{"formula": "GaAlNAs", "sg": "Cc, no. 9", "xc": "TM", "remark": "doubtful", "effective mass of electrons [m0]": 0.18}
{"formula": "La₂AuO₂", "sg": "I4/mmm, no. 139", "case": "at the lattice parameters of Y₂AuO₂", "xc": "HSE06", "calculated band-gap energy [eV]": 0.00}
{"formula": "Sn2Ge3SeTe4", "sg": "R3m", "case": "-1.6% biaxial strain in the (11-20) plane", "xc": "rVV10", "remark": "without LO-TO splitting", "ω_max(Γ) [1/cm]": 164}
{"formula": "TaHfMoS₆", "sg": "P3m1, no. 156", "xc": "LDA", "average DOS within approximately ±0.2 eV of the Fermi level [states/eV per atom]": 0.387}
{"formula": "In2SiO5", "sg": "Cmcm", "xc": "PBEsol", "remark": "without LO-TO splitting", "ω_max(Γ) [1/cm]": 864}
{"formula": "K₂PbSe₂O₈", "sg": "R-3m, no. 166", "xc": "r2SCAN", "cell length a [angstrom]": 5.699, "lattice parameter c [angstrom]": 21.15, "density ρ [g/cm³]": 4.784, "mean nearest-neighbour (NN) spacing [angstrom]": 1.874, "minimum distance from O to its nearest neighbors [angstrom]": 1.637, "maximum first-shell bond length around oxygen [angstrom]": 1.653, "observed": "a = 5.706, c = 21.134 Å (298 K, powder X-ray diffraction)"}
{"formula": "Ba₂CdB₂O₆", "sg": "C2/m, no. 12", "case": "uniaxial [010] strain of +1%", "xc": "r2SCAN", "maximum first-shell bond length around barium [angstrom]": 2.920, "mean transverse strain ε_trans [%]": -0.375}
{"formula": "ordered Ta₀.₂₅Nb₁.₇₅Pt", "sg": "I4mm, no. 107", "xc": "optB88-vdW", "average DOS within approximately ±0.4 eV of the Fermi level [states/eV per atom]": 0.826}
{"formula": "ordered AgSn₀.₅Ge₀.₅Br₃", "sg": "R3, no. 146", "case": "uniaxial [0001] strain of -3%", "xc": "PET-MAD-S 1.6+D3(BJ) (machine-learned potential)", "cell volume per atom [A^3/atom]": 30.6}
{"formula": "bismuth telluride (Bi₂Te₃)", "sg": "R-3c, no. 167", "xc": "LC-ωPBE", "calculated band-gap energy [eV]": 4.51, "observed": "Bi2Te3 (Sb2Te3 type): band gap = 0.13 eV (single crystal, 290 K, indirect, nearly intrinsic crystal, optical transmission)"}
{"formula": "Sc₃N₂", "sg": "P-3m1, no. 164", "xc": "PET-OMAD-S (machine-learned potential)", "C44 [GPa]": 33.80, "Poisson's ratio (Voigt–Reuss–Hill average)": 0.280, "aggregate compressional wave velocity VP [km/s]": 7.315, "aggregate shear-wave velocity VS [km/s]": 4.046, "Debye temperature (elastic) [K]": 561.2}
{"formula": "HgPbCl₆", "sg": "R-3, no. 148", "xc": "optB88-vdW", "softest optical mode frequency at q = 0 (negative if unstable) [1/cm]": 38.31}